First-principles data

Within SCAN, Al (Fm-3m) is found to have a bulk modulus of 80 GPa. As measured, Al (Fm-3m) has a bulk modulus of 70 GPa.
Within rVV10, NaCl-type TbN is found to have a volume of 15 Å³ per atom. Measurements on TbN (Fm-3m) find a volume of 15.01 Å³/atom (diffraction).
Within r2SCAN+rVV10, Yb₂Ti₂O₇ (Fd-3m) is found to have a spin moment of Yb of 0.90 μB. Measurements on it find an ordered moment of 0.87 μB (for Yb, neutron powder diffraction).
AlB2-type MnB₂ (P6/mmm) was studied in DFT-r2SCAN, where its formation energy equals -0.3 eV per atom. Experiment gives MnB2 (P6/mmm) a formation enthalpy of -63.3 kJ/mol (298 K, solution calorimetry).
Within DFT-HSE06, cubic Ba₂YTaO₆ is found to have a volume of 15 Å³ per atom.
D023 ZrAl₃ was studied in HSE06+D3, where its lattice constant a equals 3.936 Å and its lattice constant c equals 16.956 Å. As measured, it has a = 3.999, c = 17.283 Å.
Within DFT-r2SCAN, D03 Fe3Ga (Fm-3m) is found to have a lattice constant a of 5.794 Å. In the lab, it shows a = 5.812 Å.
Within optB86b-vdW, NaBrO₃ (P2₁3) is found to have a longitudinal speed of sound of 4.12 km/s, a transverse speed of sound of 2.38 km/s and a Debye temperature of 319 K. When it is measured, the longitudinal speed of sound is 4 km/s (298 K), the transverse speed of sound is 2.236 km/s (cubic, single crystal, 300 K, Hill average of single-crystal constants, adiabatic, ultrasonic pulse) and the Debye temperature is 217 K (from elastic constants, BrO3 counted as one unit).
Within revPBE, TlGaTe₂ (I4/mcm) is found to have a volume of 34 Å³ per atom. Experiment gives it a volume of 30.48 Å³/atom (diffraction).
orthorhombic perovskite SrHfO₃ (Pnma) was studied in SCAN, where its volume equals 14 Å³ per atom.
Bi₁₂GeO₂₀ (I23) (structure relaxed at the r²SCAN level) was studied in r2SCAN with spin-orbit coupling, by independent particles and with the shift to HSE06's gap, where its electronic permittivity equals 5.63.
BaLa₂ZnO₅ (I4/mcm) was studied in HSE06+D3, where its electronic permittivity equals 4.20.
Within HSE06+D3, KV2O4(IO3)3 (Ima2) is found to have a calculated band gap of 2.7 eV.
Within BEEF-vdW, spinel CoCr₂O₄ is found to have a volume of 11 Å³ per atom. In experiments on it, the volume is 10.34 Å³/atom (diffraction).
Within r2SCAN+D3, chalcopyrite CuGaS2 (I-42d) is found to have a formation energy of -0.7 eV per atom.
Within DFT (LDA), Ni₃Si (Pm-3m) is found to have an elastic constant C33 of 374 GPa, an elastic constant C44 of 156 GPa and an elastic constant C66 of 156 GPa.
Within r2SCAN0, B1 LaTe is found to have a formation energy of -2.0 eV per atom. When it is measured, the formation enthalpy is -279.2 kJ/mol (298 K, Knudsen effusion mass spectrometry).
Within DFT (LDA), Li₂Pt₃B (P4₃32) is found to have a formation energy of -0.6 eV per atom.
BiSeI (Pnma) was studied in DFT-HSE06, where its formation energy equals -0.5 eV per atom. Experiment gives it a formation enthalpy of -27.2 kcal/mol, or -0.393 eV/atom (vapour pressure measurement).
CaF2 (Fm-3m) was studied in PET-MAD, Reuss's bound at 300 K, on a structure that the potential relaxed and DFT didn't, where its bulk modulus equals 81 GPa. When CaF2 (Fm-3m) is measured, the bulk modulus is 81 GPa (fluorite, isothermal, zero pressure).
Within B3LYP, Bi₆Cu₃S₁₀I (Pnma) (remark: it relaxed far from the starting structure) is found to have a lattice constant a of 18.439 Å, a lattice constant b of 4.108 Å and a lattice constant c of 28.104 Å. Experimentally, Bi6Cu3S10I (Pnma) has a = 17.476, b = 4.008, c = 27.391 Å (296 K, diffraction, on the paper's own axes).
Within vdW-DF-cx, Re₃B (Cmcm) is found to have a formation energy of -0.2 eV per atom.
cubic CoO (Fm-3m) was studied in DFT (LDA), where its formation energy equals -0.8 eV per atom. When it is measured, the formation enthalpy is -237.9 kJ/mol, or -1.233 eV/atom.
cubic BAs (structure relaxed at the r²SCAN level) was studied in mBJ, where its calculated least direct gap equals 3.79 eV. When BAs (F-43m) is measured, the smallest direct gap is 4.12 eV (298 K, ellipsometry).